Simulation summary

ordered Ba₀.₅Sr₀.₅LiSb in P3̄m1 was studied in HSEsol, where its calculated energy gap equals 1.16 eV. Within DFT (PBEsol), KSrHgSb in P-43m (remark: doubtful) is found to have an effective mass of electrons of 0.51 m_0. Within hybrid DFT (HSE06), Bi1 P1 S1 Sr4 in I4mm (at 1 GPa) is found to have a lattice parameter a of 5.375 Å, a cell parameter along the c axis of 16.65 Å, a volumetric mass density of 4.299 g/cm³, an average distance from each atom to its closest neighbor of 2.910 Å, a smallest first-neighbour distance of sulfur of 2.696 Å and a maximum first-shell S–neighbour separation r_max of 3.057 Å. C₁₈H₁₄O₂S₂ in P1̄ was studied in r²SCAN+D3(BJ), where its V/N equals 10.2 Å³/atom. As measured, it has a volume of 10.94 Å³/atom (293 K, diffraction). stannite-type copper cadmium tin sulfide (-0.5% uniaxial strain along [110]) was studied in DFT (PBEsol), where its V/N equals 20.7 Å³/atom. Within Hartree-Fock, TlAuCdS2 in P2/c (on the lattice of TlAgCdS2) is found to have a calculated energy gap of 6.36 eV. Co6 Fe5 Ga1 in Cmmm (+0.75% shear strain between [001] and [010]) was studied in PBEsol+DMFT, where its max. long-lived d moment (PM state) equals 2.435 μ_B and its largest instantaneous d-electron local moment equals 2.688 μ_B. Within GFN1-xTB (tight binding), Bi2 Ge1 Te4 in R3̄m (-2.4% uniaxial strain along [11-20]) is found to have a V/N of 28.2 Å³/atom. In experiments on unstrained Bi2 Ge1 Te4 (R-3m), the volume is 29.61 Å³/atom (diffraction). Within DFT (PBEsol), Co1 O6 W1 Y2 in R3̄ (spins alternating (0001) planes) is found to have a net magnetization of 0.10 μB/atom. Within DFT (r2SCAN), Ag1 Cu4 Ni1 Sn2 in Pm (+1% biaxial strain in the (010) plane) is found to have a N(E) within ~0.2 eV of E_F of 0.374 states/eV per atom, an E_strain of 1.272 meV per atom and a mean biaxial stress (tension positive) of 1.508 GPa. Within hybrid DFT (HSE06), K2Cd2STeSe in Cm (+1.5% biaxial strain in the (001) plane) is found to have a V/N of 32.8 Å³/atom. hexagonal zinc selenide (+3% uniaxial strain along [11-20], other dimensions held) was studied in SOGGA11, where its hole effective mass (harmonic mean over directions) equals 0.309 m_0, its E_strain equals 4.938 meV per atom and its uniaxial tensile stress (negative in compression) equals 2.488 GPa. Experiment gives unstrained ZnSe (F-43m) a hole mass of 0.6 m_e (density-of-states). Within MACE-MPA-0 (machine-learned potential), La2Ni4ZnGa3 in P-4m2 (-2.4% uniaxial strain along [110]) is found to have an E_strain of 0.798 meV per atom and a uniaxial tensile stress (negative in compression) of -0.608 GPa. Within DFT-LDA, PtN2 in Pa-3 (remark: doubtful) is found to have an effective mass of electrons of 0.84 m_0. Within SCAN+rVV10, Cd2 Mg1 S1 Se2 in P3̄m1 is found to have a V/N of 21.0 Å³/atom. Within DFT (r2SCAN), ordered Sc₀.₃₇₅Ga₀.₁₂₅Al₀.₅N in Cm (remark: doubtful) is found to have a hole effective mass (harmonic mean over directions) of 3.832 m_0. Within DFT (r2SCAN), Ba1 Mg1 Mn1 O4 in I4mm (remark: doubtful) is found to have an effective mass of electrons of 0.45 m_0. Hf3 Pt1 S4 Te4 in P2/m was studied in rev-vdW-DF2, where its formation energy equals -0.91 eV/atom. Mn1 O3 Zn1 in Cmcm was studied in DFT (PBEsol), where its net magnetization equals 0.60 μB/atom. Within OFR2, ordered Ti₀.₇₅Zr₀.₂₅S₀.₇₅Se₁.₂₅ in Cm (at 8 GPa) (remark: doubtful: the average over energy may be far from the value at the Fermi level itself, and can even change the other way) is found to have a N(E) within ~0.4 eV of E_F of 0.271 states/eV per atom. Within hybrid DFT (HSE06), Ba3BiAs4 in Immm is found to have an incompressibility of 41 GPa. Within DFT-LDA, Cd1 K1 Li1 S2 in C2/m is found to have an effective mass of electrons of 0.26 m_0. Within r²SCAN+rVV10, tin monoxide (SnO) in Cmce is found to have a V/N of 17.6 Å³/atom. Measurements on SnO (P4/nmm) find a volume of 17.46 Å³/atom (diffraction). Within PBEsol+DMFT, WVO4 in I41md is found to have a calculated energy gap of 0.00 eV.